When monoclinic InHOSe (space group P2₁/m) is calculated with r2SCAN+D4, the calculated band-gap energy is 1.3 eV.

When magnesium metagermanate ilmenite is calculated with rigid-ion Morse (force field), the average volume per atom is 10 Å3/atom. Experimentally, MgGeO3 (R-3) has a volume of 9.67 Å³/atom (diffraction).

We ran GAM on tetragonal Zr₄Ni₄AlGaSb₂ (space group I4̄) and found that its energy of mixing ΔE_mix (reference states: Zr₂Ni₂GaSb and Zr₂Ni₂AlSb, both in space group I4̄2d) is -0.105 meV per atom.

We ran GGA-PBEsol on MgYPt2 (space group Fm-3m) and found that its average volume per atom is 18 Å3/atom.

We ran r²SCAN on ZrRhPtPd (space group Pmmm) and found that its near-Fermi-level density of states (DOS, window half-width ≈ 0.2 eV) is 0.752 states/eV per atom, its mean Fermi speed is 3.435 10⁵ m/s, its ħω_p (directional average) is 4.346 eV and its directionally averaged resistivity–mean free path product is 10.82 10⁻¹⁶ Ω m².

When CsRbBr2 (space group P-6m2) is calculated with vdW-DF-cx, the calculated band-gap energy is 4.1 eV.

When tetragonal Si₅C (space group I4̄m2) (+2.25% biaxial strain in the (001) plane) is calculated with r²SCAN, the average volume per atom is 17 Å3/atom.

When rhombohedral KLaSSe (space group R3m) is calculated with MACE-MPA-0 (machine-learned potential), the average volume per atom is 31 Å3/atom.

When rhombohedral Mg₂HgZn₂Se₅ (space group R3m) is calculated with PET-OMat-S+D3(BJ) (machine-learned potential), the elastic modulus C44 is 13.82 GPa, the Poisson's ratio (Voigt–Reuss–Hill average) is 0.355, the longitudinal wave speed cL in a polycrystal is 3.856 km/s, the vt (polycrystal) is 1.829 km/s and the Debye temperature from elastic wave velocities is 208.8 K.

We ran HSE06 on cubic RbBaP (space group F4̄3m) and found that its calculated Eg^dir is 1.891 eV and its harmonic average of the effective mass of holes over crystal directions is 1.187 m_0.

When Ag2MnPbTe4 (space group I-42m) is calculated with PBEsol+DMFT, the largest long-lived d-shell local moment in the paramagnetic state is 4.209 Bohr magnetons and the largest instantaneous d-electron local moment is 4.277 Bohr magnetons.

We ran PBEsol+D3(BJ) on zincblende beryllium selenide (space group F4̄3m) (at 20 GPa) and found that its average volume per atom is 14 Å3/atom.

When tetragonal Au₂PSe₄ (space group I4̄2m) is calculated with MS1 (remark: doubtful: it includes the strain energy of another functional's geometry), the formation energy is 0.1 eV per atom.

When cubic MgLu₃O (space group Pm3̄m) (+3% biaxial strain in the (111) plane) is calculated with HSE06 (remark: without LO-TO splitting), the top zone-centre optical mode is 310 1/cm.

When tetragonal lithium tetraiodoaluminate (space group I4̄) (-1.5% biaxial strain in the (100) plane) is calculated with GGA-PBEsol, the average volume per atom is 39 Å3/atom.

We ran PET-MAD-S 1.6 (machine-learned potential) on In4AlAs4Sb (space group R3m) and found that its average volume per atom is 28 Å3/atom.

We ran PET-OMat-S (machine-learned potential) on tetragonal Ti₂MoCu (space group P4/mmm) and found that its Voigt–Reuss–Hill shear modulus is 36.98 GPa, its Hill Young's modulus EH is 101.9 GPa, its elastic modulus C11 is 209.3 GPa, its elastic modulus C12 is 128.2 GPa, its elastic modulus C13 is 92.61 GPa and its elastic modulus C33 is 206.3 GPa.

When beta-silicon nitride (space group P6₃/m) (+3.38% shear strain between [0001] and [1-100]) is calculated with GFN1-xTB (tight binding), the calculated band-gap energy is 4.9 eV. As measured, unstrained Si3N4 (amorphous) has a band gap of 5.0 eV (stoichiometric).

When Ga5PSb4 (space group Imm2) is calculated with GGA-PBEsol, the Voigt–Reuss–Hill shear modulus is 33.59 GPa, the Hill Young's modulus EH is 83.85 GPa, the Poisson's ratio (Voigt–Reuss–Hill average) is 0.248, the Vickers hardness (empirical model) is 5.072 GPa, the longitudinal wave speed cL in a polycrystal is 4.309 km/s and the vt (polycrystal) is 2.494 km/s.

We ran r²SCAN on orthorhombic Ge₂SiC (space group Pmm2) (+1.5% biaxial strain in the (001) plane) (remark: doubtful: the k-mesh, or the interpolation on it, may be too coarse) and found that its average volume per atom is 16 Å3/atom.

When monoclinic GaBr₂I (space group C2/m) is calculated with LDA, the calculated band-gap energy is 2.3 eV.

We ran r²SCAN on monoclinic Y₂ScAg₃O₆ (space group C2/m) and found that its calculated density is 5.719 g/cm^3, its mean NN distance is 2.104 Å, its cell parameter a is 5.891 Å, its unit-cell edge length b is 10.21 Å, its length of lattice vector c is 6.506 Å and its β (conventional cell) is 107.6 degrees.

When trigonal Mg₄SnGeO₈ (space group P3m1) is calculated with r2SCAN+D3(BJ)-ATM, the formation energy is -2.4 eV per atom.

We ran r²SCAN on TaPO5 (space group P4/nmm) and found that its formation energy is -2.8 eV per atom.